With HSE06@PBE, we obtain for tetragonal Ge$_2$ZnO$_3$ (P4mm, tetragonal) (on the lattice of Sn2ZnO3) a theoretical smallest valence-to-conduction band gap at the same k-point of 2.547 eV.
With DFT (PBEsol), we obtain for orthorhombic TaMnB$_4$ (tantalum manganese boride) (Pmmm, orthorhombic) a mean atomic volume of 8.4 Å³ per atom.
Calculations on tetragonal Ca$_2$ScNbO$_6$ (calcium scandium niobium oxide) (P4/mmm, tetragonal) (at 1.5 GPa) with mBJ yield a theoretical E$_{gap}$ of 2.24 eV.
With SevenNet-l3i5 (machine-learned potential), we obtain for cubic intermetallic MoZn$_3$ (Pm-3m, cubic) (on the lattice of TiZn3) a bulk modulus B$_0$ of 121 GPa.
In experiments on CdO (cubic, Fm-3m), the Debye temperature is 415 K. Calculations on wurtzite CdO (P63mc) with DFT-LDA yield an elastic stiffness coefficient c$_{44}$ of 19.28 GPa, a Poisson's ratio (Hill) of 0.434, a longitudinal acoustic velocity (polycrystalline average) of 4.299 km s⁻¹, a transverse acoustic velocity v$_T$ in polycrystalline form of 1.471 km s⁻¹ and an elastic-constant Debye temperature T$_D$ of 199.0 K.
Calculations on a free-standing 2D crystal of B$_2$PN (+1.6% uniaxial strain along a shortest lattice vector, other dimensions held) with LAK yield a directional harmonic mean hole mass ⟨1/m$_h$*⟩⁻¹ of 0.306 mₑ.
With r2SCAN+D3(BJ), we obtain for ScSbSeTe2 (P21/m) a smallest first-neighbour distance of scandium of 2.657 angstrom and a longest center-to-vertex distance in the Sc coordination polyhedron of 3.056 angstrom.
With MACE-MPA-0 (machine-learned potential), we obtain for tetragonal NaLaTi$_2$S$_6$ (sodium lanthanum titanium sulfide) (P4/mmm, tetragonal) a lowest Γ-point phonon frequency excluding acoustic modes (imaginary reported as negative) of -106.5 cm^-1.
With MACE-MPA-0 (machine-learned potential), we obtain for orthorhombic KLuHf$_2$O$_6$ (potassium lutetium hafnium oxide) (Pmm2, orthorhombic) a mean atomic volume of 14.1 Å³ per atom.
Calculations on tetragonal WSiAs (P4/nmm, tetragonal) with PET-OMAD-S (machine-learned potential) yield a lowest Γ-point phonon frequency excluding acoustic modes (imaginary reported as negative) of 106.0 cm^-1.
With SevenNet-l3i5 (machine-learned potential), we obtain for rhombohedral zinc metastannate (R32, rhombohedral) (-3.6% biaxial strain in the (0001) plane) a strain energy of 29.73 meV atom⁻¹ and an avg. in-plane stress (+ = tension) of -11.49 GPa.
Experiment gives HfO2 (P21/c) at ambient pressure a volume of 11.53 Å³/atom (diffraction). Calculations on tetragonal hafnium oxide (at 4 GPa) with PET-OMAD-S+D3(BJ) (machine-learned potential) yield a mean atomic volume of 10.5 Å³ per atom.